At the DFT-LDA level, tetragonal In4GeS3 (I4/mmm, #139) (uniaxial strain ∥ [100]: +2%) shows a density of states within about 0.2 eV of the Fermi level of 0.255 states/eV per atom.
At the DFT (PBEsol) level, TaNbMoNi (F-43m) shows a lowest optical phonon at the zone centre (negative if imaginary) of 146.0 cm⁻¹, an electron-phonon coupling constant λ of 0.883 and an electrons' mean free path at 300 K of 2.175 nm.
According to DFT (r2SCAN), ZnGa2Se4 (P-42m) (remark: without LO-TO splitting) has a highest zone-center phonon of 271 cm-1. Measurements on ZnGa2Se4 (alloy, I-42m) find a highest zone-centre phonon of 260.4 cm⁻¹ (room-temperature Raman).
According to DFT (r2SCAN), tetragonal PtAg2Au (P4/mmm, #123) has a volume of 16.7 Å³/atom.
According to DFT (PBEsol), hexagonal CrGa2 (P6/mmm, #191) (remark: without LO-TO splitting) has a highest zone-center phonon of 250 cm-1.
At the PET-OMAD-S (machine-learned potential) level, trigonal ScPd2Zn2 (P-3m1, #164) shows a volume of 17.1 Å³/atom.
According to DFT (r2SCAN), tetragonal Al3P2As (I-4m2, #119) (+1% equibiaxial strain in (001)) has an energy relative to the unstrained cell of 1.729 meV/atom and a mean in-plane stress, positive in tension of 1.294 GPa.
According to HSEsol, tetragonal Li2Be2PSb (P4mm, #99) (with the lattice vectors of Li2Be2PAs) has a calculated band gap of 0.93 eV.
According to hybrid DFT (HSE06), Cd2HfZn3 (P4/mmm) (on the lattice of Mg2HfZn3) has a density of states within about 0.2 eV of the Fermi level of 0.226 states/eV per atom.
According to AM05, orthorhombic ordered Mg0.75Hg0.25O (Imm2, #44) has a hole mass (harmonic mean over directions) of 1.996 m_e.
At the SevenNet-l3i5 (machine-learned potential) level, HfNbGaC (P-3m1) shows a volume of 15.5 Å³/atom.
According to DFT (r2SCAN), orthorhombic W3Rh5 (Amm2, #38) has a formation energy of -0.19 eV/atom.